* ZnCd$_3$Se$_4$ (Pm, No. 6), [100] axis strained uniaxially by +1.6%: DFT-r2SCAN a 7.076 Å, lattice constant b 4.219 Å, length of lattice vector c 7.353 Å, ρ 5.436 g/cm^3, mean nearest-neighbour distance 2.563 Å, shortest Zn nearest-neighbour distance 2.471 Å
* SnSi3O8 (Pmm2): DFT-PBE a 6.216 Å, lattice constant b 6.227 Å, length of lattice vector c 5.683 Å, ρ 4.997 g/cm^3, mean nearest-neighbour distance 1.811 Å
* C11b Ni$_2$Ta, at 15 GPa: DFT-PBEsol a 3.073 Å, length of lattice vector c 7.669 Å, ρ 13.68 g/cm^3, mean nearest-neighbour distance 2.516 Å, shortest Ta nearest-neighbour distance 2.526 Å, largest Ta–ligand distance in the first coordination shell 2.546 Å; vs measured: Ni2Ta (I4/mmm) at ambient pressure: a = 3.154, c = 7.905 Å (diffraction)
* Sn$_3$Si$_3$C$_4$Ge$_2$ (P3m1, No. 156), [1-100] axis strained uniaxially by -3%: rev-vdW-DF2 a 3.290 Å, length of lattice vector c 20.67 Å, ρ 5.325 g/cm^3, mean nearest-neighbour distance 2.110 Å, shortest C nearest-neighbour distance 1.881 Å, largest C–ligand distance in the first coordination shell 2.174 Å
* HfPtSe4 (P-3m1): rev-vdW-DF2 a 3.736 Å, length of lattice vector c 11.52 Å, ρ 8.224 g/cm^3, mean nearest-neighbour distance 2.602 Å, shortest Pt nearest-neighbour distance 2.526 Å, largest Pt–ligand distance in the first coordination shell 2.526 Å
* Ge$_3$Si (P-6m2, No. 187), [0001] axis strained uniaxially by -1%: DFT-r2SCAN a 3.955 Å, length of lattice vector c 12.91 Å, ρ 4.670 g/cm^3, mean nearest-neighbour distance 2.406 Å, shortest Si nearest-neighbour distance 2.353 Å, largest Si–ligand distance in the first coordination shell 2.412 Å
* NiPtGeSi (P2$_1$, No. 4): DFT-PBE a 4.946 Å, lattice constant b 4.601 Å, length of lattice vector c 5.147 Å, ρ 10.21 g/cm^3, mean nearest-neighbour distance 2.425 Å, interaxial angle β in the conventional cell 99.95 deg
* ScInN2 (P4/mmm): DFT-PBEsol a 3.217 Å, length of lattice vector c 4.602 Å, ρ 6.548 g/cm^3, mean nearest-neighbour distance 2.274 Å